First-principles data

| Formula | Symmetry | Theory | Remark | Result | expt. |
|---|---|---|---|---|---|
| Cu2SiO3(SeO3) | P21/c | r2SCAN+rVV10 | - | largest atomic moment 0.67 μB; lead of parallel spins over the best other order -19 meV per magnetic atom | - |
| Sr3AuPO2 | Pmm2 | DFT-r2SCAN | the magnetic order is undecided | largest atomic moment 0.02 μB; magnetisation 0.01 T; size of the spin polarisation at Fermi level 35 % | - |
| In3O5 | P1 | DFT-r2SCAN | the magnetic order is undecided | largest atomic moment 0.32 μB; magnetisation 0.02 T; lead of parallel spins over the best other order 0.0 meV per magnetic atom | - |
| Ni16O15(OH)2 | P-3m1 | r2SCAN+U+rVV10 | - | largest atomic moment 1.70 μB; magnetisation 0.08 T; lead of parallel spins over the best other order -104 meV per magnetic atom | - |
| Pb2TcO4 | P42/mbc | DFT-r2SCAN | - | largest atomic moment 1.67 μB; magnetisation 0.00 T; lead of parallel spins over the best other order -41 meV per magnetic atom | - |
| HfFeSi3 | Immm | DFT-r2SCAN | the magnetic order is undecided | largest atomic moment 0.14 μB; magnetisation 0.01 T; size of the spin polarisation at Fermi level 25 %; lead of parallel spins over the best other order 2 meV per magnetic atom | - |
| Li3CoMnAlMo2O8 | C222 | r2SCAN+U | - | largest atomic moment 4.16 μB; magnetisation 0.00 T; lead of parallel spins over the best other order -135 meV per magnetic atom | - |
| phi-Mn3Al10 | - | DFT-r2SCAN | - | largest atomic moment 2.35 μB; magnetisation 0.00 T; size of the spin polarisation at Fermi level 0.00 %; lead of parallel spins over the best other order -35 meV per magnetic atom | - |
| BeMo2O4 | Ima2 | r2SCAN+U | - | largest atomic moment 1.58 μB; magnetisation 0.00 T | - |
| VCr2B4 | Immm | DFT-r2SCAN | - | largest atomic moment 1.23 μB; magnetisation 0.00 T; size of the spin polarisation at Fermi level 0.00 %; lead of parallel spins over the best other order -40.6 meV per magnetic atom | - |
| TiVSb | P-3m1 | DFT-r2SCAN | - | largest atomic moment 2.16 μB; magnetisation 0.05 T; size of the spin polarisation at Fermi level 15 % | - |
| YNb3O6 | Immm | DFT-r2SCAN | - | largest atomic moment 0.37 μB; magnetisation 0.00 T; lead of parallel spins over the best other order -4 meV per magnetic atom | - |
| LuZrCo2 | Fm-3m | DFT-r2SCAN | - | largest atomic moment 1.33 μB; magnetisation 0.22 T; size of the spin polarisation at Fermi level 42 %; lead of parallel spins over the best other order 74 meV per magnetic atom | - |
| CrZrSe3F | C2/m | r2SCAN+rVV10 | the magnetic order is undecided | largest atomic moment 2.98 μB; magnetisation 0.28 T; size of the spin polarisation at Fermi level 74 %; lead of parallel spins over the best other order 0.0 meV per magnetic atom | - |
| ZnFeInO4 | P2/m | r2SCAN+U | - | largest atomic moment 3.84 μB; magnetisation 0.00 T; lead of parallel spins over the best other order -114.3 meV per magnetic atom | - |
| CoMnO2(BO3) | C2 | r2SCAN+U | - | largest atomic moment 2.55 μB; magnetisation 0.00 T; lead of parallel spins over the best other order -16 meV per magnetic atom | - |
| LiMg3Co4Mn8S16 | P-4m2 | DFT-r2SCAN | - | largest atomic moment 4.11 μB; magnetisation 0.48 T; size of the spin polarisation at Fermi level 100 %; lead of parallel spins over the best other order -162 meV per magnetic atom | - |
| Mg2WFe | P4/nmm | DFT-r2SCAN | the magnetic order is undecided | largest atomic moment 2.96 μB; magnetisation 0.42 T; size of the spin polarisation at Fermi level 10 %; lead of parallel spins over the best other order 0.0 meV per magnetic atom | - |
| Ba6Hf4ReTcO18 | P2/m | DFT-r2SCAN | - | largest atomic moment 1.67 μB; magnetisation 0.00 T; lead of parallel spins over the best other order -52 meV per magnetic atom | - |
| ZnSc2CrO6 | R3 | r2SCAN+U | - | largest atomic moment 1.71 μB; magnetisation 0.22 T; lead of parallel spins over the best other order 2 meV per magnetic atom | - |
| LaCo4Al | Cmmm | DFT-r2SCAN | - | largest atomic moment 1.84 μB; magnetisation 0.00 T; size of the spin polarisation at Fermi level 0.00 %; lead of parallel spins over the best other order -30 meV per magnetic atom | - |
| Cs2NiFeO4 | P2221 | r2SCAN+U | - | largest atomic moment 3.63 μB; magnetisation 0.00 T; lead of parallel spins over the best other order -339 meV per magnetic atom | - |
| ScZrMn3Co | Amm2 | DFT-r2SCAN | - | largest atomic moment 3.22 μB; magnetisation 0.00 T; size of the spin polarisation at Fermi level 0.00 %; lead of parallel spins over the best other order -84 meV per magnetic atom | - |
| tetragonal BaFe2As2 | I4/mmm | DFT-PBEsol | - | largest atomic moment 1.12 μB; magnetisation 0.00 T; size of the spin polarisation at Fermi level 0.00 %; lead of parallel spins over the best other order -12 meV per magnetic atom | ordered moment = 0.87 μB (for Fe, in the orthorhombic phase that forms on cooling, at 5 K, by neutron diffraction, on a powder) |
| CuCrS2 | R3m | DFT-r2SCAN | - | largest atomic moment 2.75 μB; magnetisation 0.00 T; lead of parallel spins over the best other order -4 meV per magnetic atom | ordered moment = 2.37 μB (for Cr, by neutron diffraction) |
| SrTi4V3O12 | C2/m | r2SCAN+U | - | largest atomic moment 2.06 μB; magnetisation 0.00 T; lead of parallel spins over the best other order -257 meV per magnetic atom | - |
| NiAl2SiO6 | R3 | DFT-HSE06 | the magnetic order is undecided | largest atomic moment 1.69 μB; magnetisation 0.27 T; lead of parallel spins over the best other order 0.0 meV per magnetic atom | - |
| BaYNiO4 | P-1 | r2SCAN+U | the magnetic order is undecided | largest atomic moment 1.49 μB; magnetisation 0.13 T; lead of parallel spins over the best other order 0.0 meV per magnetic atom | - |
| Sr2LaYFe2Al2O11 | P4/mmm | r2SCAN+U | - | largest atomic moment 3.82 μB; magnetisation 0.00 T; lead of parallel spins over the best other order -325 meV per magnetic atom | - |
| TcNi2B2 | Pnnm | DFT-r2SCAN | the magnetic order is undecided | largest atomic moment 0.11 μB; magnetisation 0.06 T; size of the spin polarisation at Fermi level 13 %; lead of parallel spins over the best other order 0.0 meV per magnetic atom | - |
| Zr2VBi | I4/mcm | DFT-r2SCAN | - | largest atomic moment 2.37 μB; magnetisation 0.00 T; size of the spin polarisation at Fermi level 0.00 %; lead of parallel spins over the best other order -232 meV per magnetic atom | - |
| NiAsO3 | R-3 | r2SCAN+U | - | largest atomic moment 1.71 μB; magnetisation 0.45 T; lead of parallel spins over the best other order 2 meV per magnetic atom | - |